[rVV10] Sb2Se2BrCl (space group Pm, No. 6): theoretical electronic band gap = 0.74 eV
[HSE] TaTiNbAu (space group P4mm, No. 99): theoretical electronic band gap = 0.00 eV
[DD-PBE0] Be2Hg2ZnS5 (space group I-4m2), -2.4% uniaxial strain along [110]: theoretical electronic band gap = 1.99 eV
[HSE06+D3(BJ)] HfNbSe4 (space group P2/m, No. 10): theoretical electronic band gap = 0.00 eV
[HSE06+D3(BJ)] Ti3Se5Te (space group P3m1), on the lattice of Zr3Se5Te: theoretical electronic band gap = 0.00 eV
[revM11] Ba4SeTe3 (space group Cmmm, No. 65), -0.8% biaxial strain in the (001) plane: theoretical electronic band gap = 6.69 eV
[HSE] TaWTi (space group Amm2, No. 38): theoretical electronic band gap = 0.00 eV
[HSE] antiperovskite Ca3SnO (space group Pm-3m): theoretical electronic band gap = 0.38 eV
[GGA-PBEsol] Al4NP2As (space group P-4m2): theoretical electronic band gap = 0.91 eV
[optB88-vdW] SrMgIn2Zn2 (space group P-3m1, No. 164): theoretical electronic band gap = 0.00 eV
[DSH] In2BAl2N5 (space group R3m, No. 160): theoretical electronic band gap = 2.24 eV
[HSE] w-BAs: theoretical electronic band gap = 1.80 eV [experiment: BAs (cubic (zinc blende), F-43m): band gap = 1.82 eV (single crystal, 300 K, UV-visible absorption)]
[rSCAN] HgSb2Se2Cl2 (space group C2/m): theoretical electronic band gap = 1.10 eV
[PBEsol+DMFT] Cu3Au-type MnNi3, +2% uniaxial strain along [110]: theoretical electronic band gap = 0.00 eV [experiment: unstrained MnNi3 (ordered fcc, Pm-3m): band gap = 0 eV (metallic, no gap)]
[HSE] NaTlS (space group P3m1, No. 156): theoretical electronic band gap = 2.18 eV
[r2SCAN+D3(BJ)] AsCl2Br (space group P1, No. 1): theoretical electronic band gap = 3.06 eV
[GGA-PBEsol] SnPb4SeTe4 (space group C2/m, No. 12), +1% uniaxial strain along [001]: theoretical electronic band gap = 0.22 eV
[HISS] SnBi4Se7 (space group P-3m1): theoretical electronic band gap = 0.87 eV
[HSE] Hg2IrCu3 (space group R-3m, No. 166): theoretical electronic band gap = 0.00 eV
[r²SCAN] Cd2Sc2O5 (space group R3m, No. 160): theoretical electronic band gap = 2.08 eV
[HSE] InAl4P3Bi2 (space group R3m, No. 160): theoretical electronic band gap = 0.37 eV
[DFT-LDA] SrAuBi (space group F-43m, No. 216): theoretical electronic band gap = 0.00 eV
[HSE] MgZn2S3 (space group Cmc21, No. 36): theoretical electronic band gap = 3.83 eV
[HSE] LaY2Cu (space group P4mm, No. 99): theoretical electronic band gap = 0.00 eV
[HSE] Zr2AuZn (space group P4/mmm): theoretical electronic band gap = 0.00 eV
[PBEsol+DMFT] NbCrN (space group P4/nmm), +4.5% shear strain between [100] and [001]: theoretical electronic band gap = 0.00 eV
[revPBE0] RaAs2O6 (space group P-31m, No. 162): theoretical electronic band gap = 5.96 eV
[HSE] TaV4 (space group I4/m, No. 87): theoretical electronic band gap = 0.00 eV
[r2SCAN+SOC] V2BC (space group Amm2, No. 38), on the lattice of Ti2BC: theoretical electronic band gap = 0.00 eV
[HISS] H2As2ZrO6 (space group P-3, No. 147): theoretical electronic band gap = 7.15 eV
[GGA-PBEsol] Ca3Bi2 (space group P-3m1, No. 164): theoretical electronic band gap = 0.36 eV
[HSE] SrTe (space group P63/mmc, No. 194): theoretical electronic band gap = 2.63 eV [experiment: SrTe (Fm-3m): smallest direct gap = 3.6 eV (optical spectroscopy)]